First-principles data

We ran HISS on a (010)-oriented film of Fe1 O6 Sr2 Ta1 (about 11 Å thick, with S for the outermost O) (remark: doubtful: the result may owe much to the strain of another method's geometry) and found that its theoretical Eg is 1.18 eV. We ran HSE06 hybrid DFT on Cu substituting for Pt in a sheet of PtPdTe3S (1 in 4) (remark: doubtful) and found that its electron work function is 4.77 eV. We ran r²SCAN+D3(BJ) on Cu3 Nb2 O8 in P-1 (remark: not the ground state) and found that its largest single-site spin moment (m_max) is 0.683 μB. Measurements on it find an ordered moment of 0.69 μB (triclinic, polar helicoidal magnetic phase, powder, for Cu, 1.6 K). We ran r2SCAN meta-GGA on Mn substituting for Fe in L10 NiFe in P4/mmm (1 in 16) and found that its cell parameter a is 2.526 angstrom, its c-axis length is 3.521 angstrom, its average nearest-neighbor distance at the 12-coordinate dopant site is 2.534 angstrom and its relative change in mean atomic volume is 0.626 %. We ran r2SCAN meta-GGA on Bi at the Sn position (4-fold site) in Au1 Pd1 Sn2 Sr1 in Cmme (1 in 12) and found that its cell parameter a is 6.691 angstrom, its unit-cell edge length b is 6.689 angstrom, its c-axis length is 10.87 angstrom, its average nearest-neighbor distance at the 4-coordinate dopant site is 2.804 angstrom and its relative change in mean atomic volume is 1.093 %. We ran r2SCAN meta-GGA on the (001) face of Mg1 N3 Zr2 in Pnma (4.8 Å film) and found that its electron work function is 2.86 eV. When BaCaRh6Ge4 in P6/mmm is calculated with HSE06 hybrid DFT (remark: doubtful), the density of states within about 0.4 eV of the Fermi energy is 0.295 states/eV per atom. We ran r²SCAN-L on a neutral Cl vacancy (2-fold site) in OsCl4 in Cmmm (30-atom cell, Os-rich) (remark: doubtful: it includes the strain energy of another functional's geometry) and found that its defect formation energy is 2.13 eV.